DFT results

| formula | symmetry | system | experimental value | functional | remark | result |
|---|---|---|---|---|---|---|
| CdMnO₂ | R3̄m | biaxial ε_∥ = +2.4%, (0001) plane | - | PBEsol | doubtful | density of states within about 0.2 eV of the Fermi level 0.146 states/eV per atom; spin polarisation near the Fermi level 85.04 % |
| AuSbPBr | P3m1 | pressure: 2 GPa | - | PBE+D3(BJ) | - | density of states within about 0.2 eV of the Fermi level 0.376 states/eV per atom |
| Zr2NbN3 | I4/mmm | - | - | WC | - | density of states within about 0.2 eV of the Fermi level 0.402 states/eV per atom |
| CaSn2ZnSe4 | P4mm | at 4 GPa | - | SCAN | - | density of states within about 0.2 eV of the Fermi level 0.188 states/eV per atom |
| InGaBi2 | P-4m2 | - | - | PBE | doubtful | density of states within about 0.2 eV of the Fermi level 0.135 states/eV per atom |
| ReSTe | P6̄m2 | - | - | PBEsol | - | density of states within about 0.2 eV of the Fermi level 0.845 states/eV per atom; largest spin moment on one atom 0.000 μB |
| Mo₂GaC | P6₃/mmc | cell parameters taken from Nb₂GaC | - | LDA | - | density of states within about 0.2 eV of the Fermi level 0.664 states/eV per atom |
| ReMoS₂Se₂ | P6̄m2 | - | - | PBE+D3(BJ) | - | density of states within about 0.2 eV of the Fermi level 0.453 states/eV per atom; spin polarisation near the Fermi level 13.56 %; largest spin moment on one atom 0.408 μB |
| ZnSnS₂ | P4mm | pressure: 1 GPa | - | LDA | doubtful | density of states within about 0.2 eV of the Fermi level 0.234 states/eV per atom |
| W₂MoV₃Si₃ | I4mm | - | - | optB88-vdW | - | density of states within about 0.2 eV of the Fermi level 0.687 states/eV per atom |
| L12 Pd₃Fe | - | - | ordered moment 3 μB (for Fe, neutron diffraction) | AM05 | - | density of states within about 0.2 eV of the Fermi level 0.903 states/eV per atom; mean Fermi velocity 2.748 10⁵ m/s; spin polarisation near the Fermi level -52.32 %; largest spin moment on one atom 3.261 μB |
| AlCu | P-6m2 | +2.4% biaxial strain in the (0001) plane | - | LDA | - | density of states within about 0.2 eV of the Fermi level 0.262 states/eV per atom; energy relative to the unstrained cell 8.861 meV/atom; mean in-plane stress, positive in tension 4.332 GPa |
| CaHfAs₂ | R3̄m | biaxial ε_∥ = +0.5%, (0001) plane | - | rev-vdW-DF2 | - | density of states within about 0.2 eV of the Fermi level 0.139 states/eV per atom; energy relative to the unstrained cell 0.503 meV/atom; mean in-plane stress, positive in tension 0.693 GPa |
| Al2Rh | P4/mmm | on the lattice of Al2Cu | - | WC | - | density of states within about 0.2 eV of the Fermi level 0.429 states/eV per atom; mean Fermi velocity 7.190 10⁵ m/s |
| Sc3FeC4 | Immm | - | - | PBEsol | - | density of states within about 0.2 eV of the Fermi level 0.389 states/eV per atom; spin polarisation near the Fermi level -7.17 %; largest spin moment on one atom 0.641 μB |
| WTiO₄ | Cmmm | +1.2% shear deformation between [100] and [001] | - | PBE | - | density of states within about 0.2 eV of the Fermi level 0.624 states/eV per atom; energy relative to the unstrained cell 0.618 meV/atom; shear stress 1.476 GPa |
| W₃MoN₄ | Pmm2 | biaxial ε_∥ = +0.8%, (100) plane | - | PBE | - | density of states within about 0.2 eV of the Fermi level 0.522 states/eV per atom; energy relative to the unstrained cell 2.900 meV/atom; mean in-plane stress, positive in tension 5.548 GPa |
| PbHgSSe | Pmm2 | - | - | PBEsol | doubtful | density of states within about 0.2 eV of the Fermi level 0.099 states/eV per atom |
| Lu6AuIn | Pm-3 | - | - | AM05 | - | density of states within about 0.2 eV of the Fermi level 1.190 states/eV per atom |
| B2 NiAl | Pm-3m | -1.6% uniaxial strain along [001] | - | PBE | - | density of states within about 0.2 eV of the Fermi level 0.421 states/eV per atom; mean Fermi velocity 7.319 10⁵ m/s; energy relative to the unstrained cell 0.715 meV/atom; uniaxial stress, positive in tension -1.377 GPa |
| rock-salt ScP | Fm3̄m | - | - | WC | - | density of states within about 0.2 eV of the Fermi level 0.130 states/eV per atom |
| NiOCl | - | two-dimensional (2D) nanosheet, cell parameters taken from CrOCl | - | PBE | - | density of states within about 0.2 eV of the Fermi level 0.692 states/eV per atom; spin polarisation near the Fermi level 41.59 %; largest spin moment on one atom 0.510 μB |
| Ga2NP | P-6m2 | - | - | rev-vdW-DF2 | doubtful | density of states within about 0.2 eV of the Fermi level 0.066 states/eV per atom |
| LaPdIn₂ | Cmmm | - | - | PBEsol | - | density of states within about 0.2 eV of the Fermi level 0.571 states/eV per atom |
| LaCo₂B₂ | I4/mmm | biaxial ε_∥ = +0.8%, (001) plane | - | LDA | - | density of states within about 0.2 eV of the Fermi level 0.454 states/eV per atom; energy relative to the unstrained cell 1.799 meV/atom; mean in-plane stress, positive in tension 2.740 GPa |
| Heusler MnNi₂Si | - | - | - | PW91 | - | density of states within about 0.2 eV of the Fermi level 0.647 states/eV per atom; mean Fermi velocity 4.182 10⁵ m/s; spin polarisation near the Fermi level -27.61 %; largest spin moment on one atom 3.648 μB |
| Hf₃C₂ | P6₃/mmc | - | - | AM05 | doubtful | density of states within about 0.2 eV of the Fermi level 0.220 states/eV per atom |
| WCu | P4/nmm | - | - | WC | - | density of states within about 0.2 eV of the Fermi level 0.520 states/eV per atom; mean Fermi velocity 4.050 10⁵ m/s |
| Zr3TaC4 | Pm-3m | - | - | LDA | - | density of states within about 0.2 eV of the Fermi level 0.209 states/eV per atom |
| CuBr₂ | C2/m | biaxial ε_∥ = +1.6%, (001) plane | - | LDA | - | density of states within about 0.2 eV of the Fermi level 0.663 states/eV per atom; mean Fermi velocity 3.558 10⁵ m/s |
| PtGe3Se2Te2 | C2/m | - | - | PBE | - | density of states within about 0.2 eV of the Fermi level 0.433 states/eV per atom |
| Ni₃Cu₄ | I4/mmm | - | - | r2SCAN | - | density of states within about 0.2 eV of the Fermi level 0.745 states/eV per atom; spin polarisation near the Fermi level -40.39 %; largest spin moment on one atom 0.578 μB |